Computed values

When Ba2CaBi2 (#164) is calculated with r²SCAN+rVV10, the mh* (ab plane) is 2.0 mₑ and the m*h,∥c is 0.12 mₑ.
We ran r²SCAN+U on lithium manganese dioxide (LiMnO2) (#59) and found that its max. atomic-sphere spin moment ms is 3.27 Bohr magnetons. In the lab, it shows an ordered moment of 3.69 μB (for Mn, at 11 K, by neutron diffraction, on a powder).